When a neutral vacancy on the Te sublattice (V(Te)) (6-fold site) in a sheet of Sb2SSeTe (20-atom supercell, referenced to the pure elements) is calculated with PBE, the energy of formation is 1.20 eV.
We ran MACE-MPA-0+D3(BJ) (machine-learned potential) on ordered W0.5Mo0.5SSe (space group Cm) and found that its ΔHf is -0.80 eV/atom.
We ran HSE06@PBE on the (0 0 1) scheelite-type ZrSiO4 surface (film thickness 7.8 Å) and found that its IP is 8.70 eV.
When the (110) surface of rock-salt HfN (space group Fm-3m) (9.6 Å film) is calculated with SevenNet-0 (machine-learned potential), the specific surface energy is 2.14 J m-2.
When the (1 1 0) tetragonal zircon BiVO4 surface (film thickness 7.7 Å) is calculated with PBEsol, the IP is 7.48 eV.
We ran PBEsol on the (001) surface of Hf3TiO8 (space group Immm) (10.1 Å film) and found that its CBM depth below vacuum is 5.37 eV.
When the (001) surface of CuSe2 (space group Pa-3) (6.1 Å film) is calculated with LDA, the work function is 5.35 eV.
We ran PBE on Ga3Al3Sb5P (space group Cm) (remark: doubtful: it includes the strain energy of another functional's geometry) and found that its energy of mixing ΔE_mix (reference states: GaAlP2 and GaAlSb2, both in space group Cm) is 36.70 meV/atom.
We ran r2SCAN on the (10-10) Sc2Al surface (space group P6_3/mmc) (film thickness 16.8 Å) and found that its electronic density of states near the Fermi level (within about 0.2 eV) is 0.920 states/eV per atom.
When the (1 0 0) SnSi2Ge3 surface (space group I-4m2) (H-terminated 6.1 Å slab) is calculated with PBE, the distance between the slab's top and bottom atomic planes, not counting H is 4.173 Å and the smallest separation between two non-hydrogen atoms is 2.406 Å.
We ran PBEsol on Ta3Zr3Sn2 (space group Pmm2) and found that its calculated energy gap is 0.00 eV.
In experiments on SnO (P4/nmm), the optical gap is 4.2 eV (nanostructure, 1 layer, electron energy-loss onset). When a free-standing 2D crystal of SnO (space group Pmn2_1) (layer count 3) is calculated with GLLB-SC, the calculated energy gap is 3.16 eV.
We ran PBE on InAl3C3 (space group P-6m2) and found that its electronic density of states near the Fermi level (within about 0.4 eV) is 0.250 states/eV per atom.
We ran r2SCAN on the (010) surface of TiMoPt2Ni2 (space group Cm) (8.2 Å film) (remark: doubtful: it includes the strain energy of another functional's geometry) and found that its specific surface energy is 2.46 J m-2.
When YScInN3 (space group I4mm) is calculated with PET-MAD-S 1.6 (machine-learned potential), the compression modulus is 176 GPa.
We ran PBEsol on the (11-20) InBPAs surface (space group P3m1) (film thickness 3.7 Å) and found that its calculated minimum vertical band gap is 1.064 eV.
We ran vdW-DF-C09 on the (11-20) ordered Sc0.5Ga0.5N surface (space group P3m1) (film thickness 5.1 Å) and found that its CBM depth below vacuum is 2.85 eV.
We ran PBEsol on the (0 0 1) KFeCl3 surface (space group Pnma) (film thickness 14.2 Å) and found that its specific surface energy is 0.25 J m-2.
We ran PBE on ordered Cs0.5K1.5TaCl6 (space group P-4m2) (remark: doubtful: the average over energy may be far from the value at the Fermi level itself, and can even change the other way) and found that its electronic density of states near the Fermi level (within about 0.4 eV) is 0.546 states/eV per atom.
We ran PBE on the (1 0 0) LiCuIn4 surface (space group I422) (film thickness 10.1 Å) and found that its specific surface energy is 0.51 J m-2.
As measured, the (110) surface of Nb (Im-3m) has a work function of 4.63 eV ((110) face). When the (1 1 0) body-centered cubic Nb surface (film thickness 9.4 Å) is calculated with WC, the work function is 4.90 eV.
We ran PBE on cubic MnZrF6 (space group Fm-3m) and found that its maximum local spin moment is 4.917 μ_B.
We ran optB86b-vdW on the (11-20) ScAlAs2 surface (space group R-3m) (film thickness 3.8 Å) (remark: doubtful: it includes the strain energy of another functional's geometry) and found that its specific surface energy is 0.87 J m-2.
We ran HSE06 on a free-standing 2D crystal of InS (space group P6_3/mmc) (layer count 3) and found that its IP is 6.39 eV.
When BiSbSeTe2 (space group R3m) is calculated with PET-MAD-S 1.6+D3(BJ) (machine-learned potential) (remark: without LO-TO splitting), the ω_max(Γ) is 175 cm^-1.
When the (11-20) ordered In0.5Ga0.25Al0.25N surface (space group P3m1) (film thickness 8.4 Å) is calculated with PET-OMat-S (machine-learned potential), the specific surface energy is 1.27 J m-2.
We ran PBE on a free-standing 2D crystal of MnZnCl4 and found that its IP is 6.37 eV.
When Sn3N4 (space group I-43d) is calculated with PBEsol, the volume is 14.6 Å3/atom.
When the (101) surface of Zr2Ni (space group I4/mcm) (4.0 Å film) is calculated with PBE, the electronic density of states near the Fermi level (within about 0.2 eV) is 1.158 states/eV per atom.
When the (010) surface of TaNbAsP (space group Imm2) (5.1 Å film) is calculated with PBEsol, the specific surface energy is 2.86 J m-2.
When Bi substituting for Sn in GeSiCSn (space group R3m) (1 in 7) is calculated with r2SCAN (remark: doubtful: it includes the strain energy of another functional's geometry), the ΔE_sub is 1.62 eV.
We ran PBEsol on PtCuAl4 (space group I422) and found that its volume is 15.2 Å3/atom.